Calculated properties

At the DFT (PBEsol) level, intermetallic Li3Au2Ga3 (P-4m2) shows a volume of 15 Å³/atom.
According to r²SCAN+U, K2BeFeF6 (I4/mmm) has a volume of 12 Å³/atom.
At the r²SCAN+rVV10 level, sodium thorium chloride (Na2ThCl6) (P-31m) shows a volume of 27 Å³/atom.
According to r2SCAN meta-GGA, intermetallic Y5Ir2 (C2/c) has a volume of 26 Å³/atom.
At the DFT (PBE) level, uranium chromium boride (UCrB4) (P6/mmm) shows a volume of 9 Å³/atom.
At the r²SCAN+rVV10 level, rubidium gallium selenide (Rb2Ga12Se13) (P-6) shows a volume of 30 Å³/atom.
At the r2SCAN meta-GGA level, La2BeO4 (Pnma) shows a volume of 15 Å³/atom.
At the r2SCAN meta-GGA level, cesium yttrium molybdenum oxide (CsYMo2O8) (P-3m1) shows a volume of 21 Å³/atom.
According to r2SCAN meta-GGA, intermetallic Li2Pt3Al6 (Immm) has a volume of 15 Å³/atom.
According to r2SCAN meta-GGA, Ca2GeN2 (P4_2/mbc) has a volume of 16 Å³/atom.
According to r²SCAN+rVV10, intermetallic LiZr2Ni3Bi3 (Imm2) has a volume of 20 Å³/atom.
At the r2SCAN meta-GGA level, tungsten rhenium phosphide (WReP) (Pnma) shows a volume of 14 Å³/atom.
At the r²SCAN+rVV10 level, thallium silver aluminum selenide (TlAg2AlSe4) (I-4) shows a volume of 26 Å³/atom.
According to r2SCAN meta-GGA, Sr3O(O2)2 (C2/m) has a volume of 15 Å³/atom.
At the r²SCAN+rVV10 level, In3SbTe2 (P-3m1) shows a volume of 29 Å³/atom.
According to r²SCAN+rVV10, NaPbLaCl6 (P3) has a volume of 24 Å³/atom.
At the r²SCAN+rVV10 level, strontium hexaborate (Cc) shows a volume of 13 Å³/atom.
According to r²SCAN+rVV10, ZnAu2Br3Cl (Ima2) has a volume of 28 Å³/atom.
At the DFT (PBEsol) level, potassium titanium bismuth hydride (KTi2Bi2H) (P4/mmm) shows a volume of 23 Å³/atom.
At the r2SCAN meta-GGA level, calcium lanthanum aluminum oxide (CaLaAlO4) (I4mm) shows a volume of 12 Å³/atom.
At the r2SCAN meta-GGA level, CaZnPH (P6_3mc) shows a volume of 17 Å³/atom.
According to r2SCAN meta-GGA, thorium(IV) tungstate (I4/m) has a volume of 19 Å³/atom.
According to r²SCAN+rVV10, Sr8Sb4H2O (I4/mmm) has a volume of 29 Å³/atom.
At the r2SCAN meta-GGA level, lithium vanadium rhenium oxide (LiV2ReO9) (P2) shows a volume of 14 Å³/atom.
At the r2SCAN meta-GGA level, CsH2AsO4 (Fdd2) shows a volume of 16 Å³/atom. In experiments on it, the volume is 15.72 Å³/atom (diffraction).
According to r2SCAN meta-GGA, BiCu2SbSe4 (Pmn2_1) has a volume of 28 Å³/atom.
At the r2SCAN meta-GGA level, PbCd(CO3)2 (R-3) shows a volume of 13 Å³/atom.
At the DFT (PBEsol) level, barium silver tin antimonide (BaAg2SnSb) (I4mm) shows a volume of 26 Å³/atom.
According to r2SCAN meta-GGA, KCdBS3 (P1) has a volume of 23 Å³/atom.
At the r²SCAN+rVV10 level, ZnSiSbAs (I2_12_12_1) shows a volume of 24 Å³/atom.
According to r2SCAN meta-GGA, SrMg4Zn (Cmcm) has a volume of 25 Å³/atom.
At the r2SCAN meta-GGA level, CsVWO6 (P1) shows a volume of 15 Å³/atom.